Computed values

Task: estimate the PET-OMat-S+D3(BJ) (machine-learned potential) result for BiN2F5 (space group Immm).
Answer: cell volume per atom 18.7 A^3/atom

Task: estimate the rigid-ion Morse (force field) result for cubic BaZrO₃.
Answer: cell volume per atom 14.8 A^3/atom
Experimentally, BaZrO3 (Pm-3m) has a volume of 14.73 Å³/atom (diffraction).

Q: What does HSE06+D3 give for Te₂PtS₆ (space group C2/m) (+1.5% uniaxial strain along [010])?
A: The cell volume per atom is 24.6 A^3/atom.

Task: estimate the MACE-MPA-0 (machine-learned potential) result for Ga₆BAs₇ (space group R3m).
Answer: cell volume per atom 22.3 A^3/atom